Task: estimate the Stillinger-Weber (force field) result for ordered Zn0.25Hg0.75S0.5Te0.5 (space group P3m1).
Answer: volume 28 Å³ per atom

Task: estimate the MACE-MPA-0 (machine-learned potential) result for GaVC2 (space group R3m).
Answer: volume 12 Å³ per atom

Q: What does DFT-PBEsol give for ordered Al0.5Ga0.5P0.5As0.5 (space group Pmc21)?
A: The volume is 22 Å³ per atom.

Experimentally, LiNbO3 (R3c) has a volume of 10.61 Å³/atom (293 K, diffraction).
Task: estimate the PET-OMat-S (machine-learned potential) result for ferroelectric LiNbO3 (space group R3c).
Answer: volume 11 Å³ per atom

As measured, Rb2SnI6 (Fm-3m) has a volume of 43.36 Å³/atom (diffraction).
Q: What does DFT (LDA) give for cubic vacancy-ordered double perovskite Rb2SnI6?
A: The volume is 38 Å³ per atom.

Q: What does PBE+D3(BJ) give for ordered GaSe0.5S0.5 (space group P-3m1)?
A: The volume is 23 Å³ per atom.

In experiments on SnO2 (P42/mnm), the volume is 11.92 Å³/atom (diffraction).
Task: estimate the DFT-PBEsol result for alpha-PbO2-type SnO2.
Answer: volume 12 Å³ per atom

Task: estimate the rev-vdW-DF2 result for Hg4TeSO8 (space group P2).
Answer: volume 18 Å³ per atom

Task: estimate the PBE+D3(BJ) result for ordered BiSBr0.25Cl0.75 (space group Pm).
Answer: volume 26 Å³ per atom

Task: estimate the DFT-PBE result for Hg2CdTe3 (space group C2).
Answer: volume 33 Å³ per atom

Task: estimate the PBE+D3(BJ) result for HfTe2 (space group P-3m1).
Answer: volume 28 Å³ per atom

Q: What does PBE+U give for TiSiO4 (space group Pmn21)?
A: The volume is 10 Å³ per atom.